Within PBEsol+DMFT, tetragonal Ti$_{4}$O$_{5}$ (I4/m) (+2% biaxial strain in the (100) plane, other dimensions held) is found to have a calculated band gap of 0.0 eV. trigonal V$_{2}$Sn$_{2}$S$_{3}$Se$_{5}$ (P3m1) (spins ferromagnetic) was studied in HSEsol, where its calculated band gap equals 0.0 eV. Within LDA, Sr4Li3AgTe4F4 (I-42m) (-3% uniaxial strain along [110], other dimensions held) is found to have a calculated band gap of 2.2 eV. In the lab, unstrained InGaS3 (P61) shows a band gap of 2.73 eV (imaging spectroscopic ellipsometry). Within PBEsol, hexagonal InGaS$_{3}$ (P6$_{1}$) (-1% biaxial strain in the (0001) plane) is found to have a calculated band gap of 2.0 eV.